## ilmenite CdSnO3
WC results
remark: doubtful
hole eff. mass (directional harmonic avg.): 2.608 m₀

## orthorhombic GeSi5(010) surface [Imm2], d_slab = 5.8 Å, hydrogen termination
PBE0@PBE results
computed minimum vertical band gap: 2.780 eV

## hexagonal close-packed Zn(10-10) surface, slab thickness = 6.9 Å
DFT (PBE) results
γ_surf: 0.52 J/m²
measured: Zn (P63/mmc): mean surface energy = 0.83 J/m² (at melting point)

## tetragonal HfO2(101) surface [P42/nmc], slab thickness = 11.9 Å
DFT (PBE) results
γ_surf: 1.10 J/m²

## 2H-MoTe2 [P63/mmc], nanosheet, layer number N = 1
DFT (LDA) results
effective mass of electrons: 0.58 m₀

## orthorhombic YAlSi [Cmcm]
DFT (PBE) results
average volume per atom: 19.7 Å^3/atom
measured: volume = 19.57 Å³/atom (diffraction)

## tetragonal LaCuOSe(100) surface [P4/nmm], slab thickness = 4.0 Å
DFT (PBEsol) results
ionisation energy: 4.03 eV

## triclinic Al2TaNbN4O2 [P1], neutral V_N (site 4 of 4), vs. pure elements, 30 atoms/cell
WC results
remark: doubtful: it includes the strain energy of another functional's geometry
defect formation energy: 4.54 eV